Computed values

1. C4H18B2P2 [P21/c, monoclinic]: r2SCAN+rVV10 volume 9.1 Å³ per atom; vs experimental value: volume = 9.72 Å³/atom (diffraction)
2. Ni2InSe3 [P-3m1]: r²SCAN volume 19.0 Å³ per atom
3. Cl2 I2 Pb1 Tl2 [I4/mmm, tetragonal]: r2SCAN+rVV10 volume 38.2 Å³ per atom
4. Br1 I2 Rb1 [Pnma, orthorhombic]: r2SCAN+rVV10 volume 39.1 Å³ per atom